Simulation summary

PET-OMat-S (machine-learned potential) gives GaBNP [Pmc21] a volume of 12.0 Å³/atom.
GGA-PBEsol gives WScMgCaO₆ [Cm] a volume of 11.5 Å³/atom.
OFR2 predicts that ordered Ta₀.₅Nb₀.₅Mo [Pm] has a volume of 16.4 Å³/atom.
BLYP predicts that GaMnSi [I4/mmm] (biaxial ε_∥ = +2%, (001) plane) has a volume of 14.8 Å³/atom.
HISS gives ZnCu₂Ni [Fm-3m] a volume of 11.8 Å³/atom. In experiments on ZnCu2Ni (P4/mmm), the volume is 12.01 Å³/atom (diffraction).
PET-OMat-S (machine-learned potential) predicts that InTlTe₂ [I-4m2] has a volume of 36.5 Å³/atom. Experimentally, InTlTe2 (I4/mcm) has a volume of 32.38 Å³/atom (diffraction).
r²SCAN predicts that CdPd [Pnma] has a volume of 17.0 Å³/atom. Experiment gives CdPd (P4/mmm) a volume of 16.64 Å³/atom (diffraction).
r2SCAN+SOC gives WC-type NbN a volume of 10.9 Å³/atom. In the lab, it shows a volume of 10.44 Å³/atom (diffraction).
HSE03 predicts that Cu₂BeCl₄ [I-42m] (at 4 GPa) has a volume of 18.8 Å³/atom.
mBEEF gives W₃Ta₂Ge [R-3m] a volume of 16.2 Å³/atom.
vdW-DF3-opt1 predicts that Y4Au3Li [P4/mmm] has a volume of 23.0 Å³/atom.
r²SCAN gives AlIn₄PAs₄ [Imm2] (under uniaxial strain of +1% in the [100] direction) a volume of 26.8 Å³/atom.
GFN1-xTB (tight binding) predicts that ordered Sn₀.₆Si₀.₄ [Imm2] has a volume of 28.5 Å³/atom.
vdW-DF3-opt1 predicts that BiInRb₂Br₆ [R3] (remark: doubtful: it relaxed to a cell whose proportions differ from the given one's by over 8%) has a volume of 37.8 Å³/atom.
GGA-PBEsol gives zinc-blende GaAs a volume of 22.7 Å³/atom. When GaAs (F-43m) is measured, the volume is 22.59 Å³/atom (diffraction).
optPBE-vdW predicts that MgAuIn [F-43m] has a volume of 23.3 Å³/atom.
ωB97X gives B4 MgSe (under uniaxial strain of +1.5% in the [1-100] direction) a volume of 26.6 Å³/atom.
r2SCAN+rVV10 predicts that SnCdPb₃S₅ [R3m] (under uniaxial strain of +1% in the [0001] direction) has a volume of 24.6 Å³/atom.
GGA-PBEsol gives Pd₂Nb [Immm] a volume of 15.3 Å³/atom.
r²SCAN gives TiRuRhGe [F-43m] a volume of 14.1 Å³/atom.
HISS predicts that SrPt4Ag [F-43m] has a volume of 18.4 Å³/atom.
r2SCAN+SOC predicts that CaZn2Ga4 [I4/mmm] has a volume of 18.4 Å³/atom.
PBEsol+D3(BJ) gives SrCs₂F₄ [I4/mmm] a volume of 22.0 Å³/atom.
HISS gives ReMnSrBa₂O₈ [R3m] a volume of 15.8 Å³/atom.